Computed values

Formula & Space group & System & Theory & Remark & Average volume per atom [A^3/atom] & expt. \\
\hline
Ni3S4 & C2/m & - & r2SCAN & - & 14.3 & Ni3S4 (Fd-3m): volume 15.10 Å³/atom (diffraction) \\
Lu2Si2O7 & Fd-3m & - & r2SCAN & - & 9.8 & Lu2Si2O7 (C2/m): volume 12.51 Å³/atom (293 K, diffraction) \\
ZrRhAgSn & F-43m & - & LAK & - & 19.1 & - \\
Pd2Sn3 & P6_3/mmc & - & r2SCAN+D3(BJ) & - & 21.2 & - \\
InAl2GaSb3As & Pm & (001)-plane biaxial strain: +2% & SevenNet-l3i5 (machine-learned potential) & - & 30.7 & - \\
CS2 & P4_2/mnm & - & LDA & - & 22.8 & - \\
TmNiGe & P6_3/mmc & - & HSE06 & doubtful & 17.5 & - \\
AgAu7CuSn2 & Cm & -1.5% [100] uniaxial strain & HSE06 & - & 18.8 & - \\
Mg2CdZnTe4 & I-42m & (001)-plane biaxial strain: -2% & r2SCAN & - & 32.2 & - \\
Ga4NAs2P & R3m & at 5 GPa & GFN1-xTB (tight binding) & - & 19.5 & - \\
ordered HgSe0.75Te0.25 & R3m & (0001)-plane biaxial strain: +2% & r2SCAN & - & 31.8 & - \\
RhCu2Al3 & P-3m1 & - & PBEsol & - & 13.0 & - \\
Y2S3 & Fddd & (001)-plane biaxial strain: +1% & CHGNet 0.3.0 (machine-learned potential) & - & 26.8 & unstrained Y2S3 (P21/m): volume 23.57 Å³/atom (293 K, diffraction) \\
InGaSTe & Ima2 & at 4.5 GPa & r2SCAN & - & 24.3 & - \\
WTiSi2 & Pmn21 & -2.4% biaxial strain in the (010) plane & r2SCAN & - & 14.1 & - \\
Ga4N2AsSb & Pmm2 & - & rev-vdW-DF2 & - & 18.7 & - \\
Sr2TeSe2 & I4/mmm & under an applied pressure of 1 GPa & r2SCAN & - & 30.4 & - \\
CaCoIn & Pnma & under an applied pressure of 0.5 GPa & r2SCAN & - & 20.5 & - \\
Sn3Ge2Si7 & P3m1 & +1% biaxial strain in the (11-20) plane & GFN1-xTB (tight binding) & - & 25.0 & - \\
BaCuZn2 & Cmcm & - & vdW-DF-C09 & - & 21.2 & - \\
C8H20Cu2I2N4S4 & P-1 & (010)-plane biaxial strain: +1.5% & r2SCAN+D3(BJ) & - & 12.3 & unstrained C8H20Cu2I2N4S4 (P-1): volume 12.75 Å³/atom (296 K, diffraction) \\
Pb2AlBiO6 & I4/m & - & SevenNet-0 (machine-learned potential) & - & 13.2 & - \\
V6RuPd & Pm-3 & - & MACE-MPA-0 (machine-learned potential) & - & 13.5 & - \\
SrAuAs & P63/mmc & - & PET-OMAD-S (machine-learned potential) & - & 24.1 & - \\